Crystal & Symmetry & Case & Method & Remark & Net moment [μB per atom] & experiment \\
\hline
hexagonal HfV & P-6m2, hexagonal & - & GGA-PBE & - & 0.61 & - \\
L10 CoPt & - & - & GGA-PBE & - & 1.15 & net moment 1.2 μB/atom \\
cubic Nb$_{4}$Co$_{7}$Ge$_{6}$ & Im-3m, cubic & on the lattice of Zr4Co7Ge6 & GGA-PBEsol & - & 0.27 & - \\
monoclinic CuIn$_{2}$Al$_{3}$O$_{8}$ & Cm, monoclinic & +0.8% biaxial strain in the (001) plane & GGA-PBE & - & 0.01 & - \\
trigonal CdMn$_{3}$Te$_{4}$ & P-3m1, trigonal & - & LDA+SOC & - & 0.59 & - \\
Pd2NiCd & Pmm2 & spins ferromagnetic & GGA-PBE & - & 0.10 & - \\
trigonal MnFe$_{2}$Ni & P3m1, trigonal & - & WC & doubtful & 0.54 & - \\
stannite-type copper manganese tin selenide & - & - & GGA-PBE & - & 0.59 & - \\
Fe2PtPd & P4/mmm & -1% biaxial strain in the (100) plane & GGA-PBE & - & 1.61 & - \\
Ti2Co3Pt3 & P63/mmc & - & GGA-PBE & - & 0.37 & - \\
L12 Ni$_{3}$Fe & Pm-3m, cubic & - & GGA-PBE & - & 1.25 & saturation moment per atom 1.2 μB (Cu3Au type, ordered, approximate) \\
rhombohedral FePtNi$_{2}$ & R-3m, rhombohedral & +1% uniaxial strain along [0001] & GGA-PBEsol & - & 1.05 & - \\
O'3-sodium nickelate & - & - & WC & - & 0.25 & - \\
orthorhombic Co$_{6}$GeSi$_{5}$ & Pmm2, orthorhombic & -2.25% uniaxial strain along [001] & GGA-PBEsol & - & 0.20 & - \\
hexagonal Ca$_{3}$TiCAs$_{2}$ & P-6m2, hexagonal & at 4 GPa & r²SCAN & not the ground state & 0.18 & - \\
trigonal VMoSe$_{3}$S & P3m1, trigonal & - & HSE & - & 0.17 & - \\
tetragonal FeIr$_{2}$Ni$_{4}$Ge & P4/mmm, tetragonal & -1.5% biaxial strain in the (100) plane, other dimensions held & GGA-PBE & - & 0.68 & - \\
L10 PdMn & P4/mmm, tetragonal & - & r2SCAN+rVV10 & not the ground state & 2.29 & - \\
trigonal CoIr$_{2}$ & P-3m1, trigonal & - & revPBE & - & 0.55 & - \\
L12 Pd$_{3}$Fe & Pm-3m, cubic & - & GGA-PBE & doubtful & 1.07 & saturation moment per atom 1.1 μB (magnetic induction) \\
tetragonal Na$_{2}$NiCoAs$_{2}$ & P-4m2, tetragonal & - & WC & - & 0.30 & - \\
PdCrO2 & C2/m & +1.5% uniaxial strain along [010] & r²SCAN & - & 0.00 & - \\
rhombohedral VTaO$_{4}$ & R-3m, rhombohedral & on the lattice of LuTaO4 & GGA-PBE & - & 0.33 & - \\
rhombohedral BaSr$_{2}$Mn$_{10}$O$_{17}$ & R-3m, rhombohedral & - & r²SCAN & - & 1.40 & - \\
orthorhombic PdNiAg$_{2}$ & Pmmm, orthorhombic & spins ferromagnetic & rSCAN & - & 0.15 & - \\
monoclinic KNaCoF$_{5}$ & C2/m, monoclinic & - & r²SCAN & - & 0.00 & - \\
Pb2SbVO6 & Pmm2 & - & GGA-PBEsol & - & 0.12 & - \\
trigonal CdMnTe$_{2}$ & P-3m1, trigonal & -3% uniaxial strain along [0001], other dimensions held & DFT-LDA & - & 0.99 & - \\
hexagonal Mn$_{4}$GaAlC$_{2}$ & P-6m2, hexagonal & - & optB88-vdW & - & 0.79 & - \\
tetragonal Fe$_{5}$Rh$_{4}$Cu & P4/m, tetragonal & - & AM05 & - & 1.95 & - \\
tetragonal Ge$_{2}$VO$_{4}$ & P4$_{2}$/mbc, tetragonal & - & r²SCAN & - & 0.00 & - \\
tetragonal manganese monoxide & I-4m2, tetragonal & - & GGA-PBEsol & - & 0.00 & - \\